Computed values

| Crystal | Symmetry | Theory | Computed band gap Eg [eV] | experiment |
|---|---|---|---|---|
| Li2TcCl6 | C2/m | r2SCAN+rVV10 | 0.0 | - |
| HfSiO4 | I41/amd | HSE | 7.3 | HfSiO4 (amorphous): band gap 6.0 eV |
| Ac2ZnTiO6 | Fm-3m | HSE | 4.7 | - |
| GeO2 | I4/m | HSE | 5.0 | GeO2 (rutile, P42/mnm): band gap 4.68 eV (10 K, optical absorption) |
| Cr5MnB4 | P4/m | GGA-PBE | 0.0 | - |
| NaMn4P3 | I4mm | r²SCAN | 0.2 | - |
| MgP4 | P21/c | LAK | 1.1 | - |
| NaMgAs | F-43m | r²SCAN | 1.6 | - |
| K4Te2(CO3) | P-6m2 | HSE06 with spin-orbit coupling | 1.8 | - |
| Ba2SnOS3 | Ama2 | HSE | 3.8 | - |
| Mg(HF)2(BF4)2 | P-1 | r2SCAN+rVV10 | 9.0 | - |
| NaBaAlP2 | Cmme | HSEsol | 1.5 | - |
| MAX-phase Mn2GaC | - | r²SCAN | 0.0 | - |
| BaLuCuSe3 | Cmcm | HSE | 1.8 | - |
| tetragonal LaBiOS2 | - | HSE | 1.2 | band gap 1.1 eV (layered BiS2-type, ceramic, 300 K, ultraviolet photoemission) |
| Mg3Ag | Pm-3m | r²SCAN | 0.0 | Mg3Ag (phase not stated): band gap 0 eV (metallic, no gap) |